Formula; Symmetry; Case; Method; Remark; Result; measured
trigonal LuYAl2O6; P-3m1, no. 164; -; TPSS; -; calculated band gap Eg 3.6 eV; -
PdNi3Ge4; Pm; -; DFT (PBEsol); -; atomic volume 14 Å³/atom; -
tetragonal RuNi2Cu2; I4/mmm, no. 139; -; PET-OMat-S (machine-learned potential); -; "C44 99.39 GPa; νH 0.343; polycrystalline longitudinal sound velocity 5.343 km s⁻¹; transverse wave speed cT in a polycrystalline solid 2.610 km s⁻¹; Debye temperature ΘD from the average sound velocity 382.4 K"; -
hexagonal AlB3N2P2; P-6m2, no. 187; -; rev-vdW-DF2; -; formation enthalpy -0.1 eV/atom; -
rhombohedral CuAlAsCl; R3m, no. 160; -; PBEsol+U; -; me* 0.21 m_e; -
orthorhombic FeNiB2; Pmn2_1, no. 31; +2% biaxial strain in the (001) plane; DFT-LDA; -; atomic volume 8 Å³/atom; -
monoclinic InPS2Te2; C2, no. 5; -1% biaxial strain in the (001) plane; PBE+D3(BJ); doubtful; lattice constant b 9.428 Å; -
tetragonal ordered Sn0.5Ge0.25Si0.25; P-4m2, no. 115; -; PBE+D3; -; formation enthalpy 0.1 eV/atom; -
rhombohedral ordered HgSe0.5Te0.5; R-3m, no. 166; -; DFT (PBEsol); -; "mass density 10.07 g cm⁻³; mean nearest-neighbour (NN) spacing 2.899 Å; lattice parameter along the a axis 4.127 Å; unit-cell parameter c 20.38 Å; mean Hg-site bond distance (CN = 6) 2.927 Å"; -
NaZnF3; Pnma; -; PBE0@PBE; -; calculated band gap Eg 7.2 eV; -
indium(II) telluride-II; -; at 1 GPa; AM05; without LO-TO splitting; maximum zone-center phonon frequency (no LO-TO splitting) 97 1/cm; -
tetragonal Fe5Mn4Pt; P4/mmm, no. 123; -; DFT (PBEsol); -; net magnetic moment μ 1.4 μB/atom; -
rhombohedral Mg3Zn4O7; R3m, no. 160; R3m order with 43% unlike pairs; SevenNet-l3i5 (machine-learned potential); -; atomic volume 12 Å³/atom; -
C (carbon); -; nanosheet, +2.4% biaxial strain in its plane; SCC-DFTB+LJ (tight binding); -; "total energy per atom referenced to zero strain 49.12 meV atom⁻¹; average in-plane stress (tensile positive) 11.63 N/m"; -
AlMoRhCo; Pmmm; at 7.5 GPa; DFT (PBE); -; "density of states N(E) averaged over approximately EF ± 0.2 eV 1.255 states/eV per atom; mean Fermi velocity ⟨vF⟩ 2.738 10⁵ m/s; degree of spin polarisation around EF 6.36 %; max. atomic spin moment ms 0.392 Bohr magnetons"; -
hexagonal La2CoP2Se; P-6m2, no. 187; -; DFT-LDA; -; net magnetic moment μ 0.5 μB/atom; -
tetragonal LiAgIn2S4; I-4, no. 82; -; DFT (PBEsol); -; formation enthalpy -0.7 eV/atom; -
Bi2Te3 (dibismuth tritelluride); -; nanosheet, +2.25% biaxial strain in its plane; PBE+D4; -; calculated min. direct gap 1.222 eV; -
tetragonal BaCa2Sn3O9; P4/mmm, no. 123; -; rigid-ion Morse (force field); -; atomic volume 13 Å³/atom; -
cubic CO2 (carbon dioxide); Fd-3m, no. 227; -; hybrid DFT (HSE06); -; calculated band gap Eg 6.6 eV; -
tetragonal BaSrTi2O6 (BST 50/50); P4mm, no. 99; -; DFT (PBE); -; "lattice parameter along the a axis 5.610 Å; unit-cell parameter c 4.077 Å; mass density 5.392 g cm⁻³; mean nearest-neighbour (NN) spacing 2.081 Å; minimum first-shell coordination distance d_min of O 1.836 Å; maximum distance from O to its first-shell neighbors 1.991 Å"; -
hexagonal Ba4OBr6; P6_3mc, no. 186; -2.25% uniaxial strain along [0001]; PET-OMat-S (machine-learned potential); -; atomic volume 35 Å³/atom; -
orthorhombic Sr4BiSb; Cmmm, no. 65; -; revTPSS; doubtful: it includes the strain energy of another functional's geometry; relative energy E_rel (reference: I4mm ordering) 0.239 meV atom⁻¹; -
tetragonal ZrAu2; I4/mmm, no. 139; -; DFT (PBEsol); -; "density of states N(E) averaged over approximately EF ± 0.2 eV 0.546 states/eV per atom; mean Fermi velocity ⟨vF⟩ 2.491 10⁵ m/s; isotropically averaged Drude plasma energy 2.441 eV; intraband plasma frequency ωp (E ∥ ab) 2.607 eV; c-axis Drude plasma frequency 2.068 eV; ρ × λ (directional average) 30.64 10⁻¹⁶ Ω m²"; -
cubic Pb2ZrSnO6; Fm-3m, no. 225; -; DFT (PBE); doubtful; reciprocal of the direction-averaged inverse hole effective mass 1.614 m_e; -
hexagonal ordered Sn0.5Ge0.5; P6_3mc, no. 186; -; r2SCAN+SOC; -; atomic volume 29 Å³/atom; -
orthorhombic Ta5NbC6; Cmmm, no. 65; -; WC; -; calculated band gap Eg 0.0 eV; -
monoclinic HfZrNi2Si4; Pm, no. 6; -3% biaxial strain in the (001) plane; DFT (PBE); -; density of states N(E) averaged over approximately EF ± 0.2 eV 0.251 states/eV per atom; -
Ag; Fm-3m; -; DFT (PBE); -; atomic volume 18 Å³/atom; volume 17.06 Å³/atom (diffraction)
SiGe; C2/m; -; GFN1-xTB (tight binding); -; me* 0.32 m_e; -
orthorhombic WTa3O8; Pmmm, no. 47; +1.6% uniaxial strain along [100]; DFT (PBE); -; "lattice parameter along the a axis 2.891 Å; lattice constant b 7.029 Å; unit-cell parameter c 7.044 Å; mass density 9.914 g cm⁻³; mean nearest-neighbour (NN) spacing 2.023 Å; minimum first-shell coordination distance d_min of Ta 2.019 Å"; -
CuAu-type NiPt; -; -; DFT (r2SCAN); -; net magnetic moment μ 0.6 μB/atom; Ni0.5Pt0.5 (alloy, Fm-3m): saturation moment per atom 0.22 μB (average moment per atom)